DFT results

[r2SCAN] ZnTaWO₆ [Cmmm, #65]: magnetization M = 0.00 Bohr magnetons per atom
[r2SCAN] ordered Sr₀.₅Ca₀.₅Ga₁.₅Al₀.₅ [P3m1, #156]: magnetization M = 0.00 Bohr magnetons per atom
[PBE] BaLu2F8 [I222]: magnetization M = 0.00 Bohr magnetons per atom
[PBE] RbGd2F7 [Cmmm]: magnetization M = 0.00 Bohr magnetons per atom
[HSE06] Pb₂MgO₂Cl₂ [I4/mmm, #139]: magnetization M = 0.00 Bohr magnetons per atom
[r2SCAN+U] inverse spinel manganese cobaltite [Imma, #74] (remark: the magnetic order is undecided): magnetization M = 0.00 Bohr magnetons per atom; vs experimental value: Co2MnO4 (spinel, Fd-3m): saturation moment per atom 0.014 μB
[r2SCAN] Pr₂BeMnO₆ [R-3, #148] (remark: 4f moments left out): magnetization M = 0.00 Bohr magnetons per atom
[r2SCAN] CeScSi-type GdTiGe: magnetization M = 3.01 Bohr magnetons per atom; vs experimental value: saturation moment per atom 2.333 μB (polycrystal, 10 K, saturation magnetisation)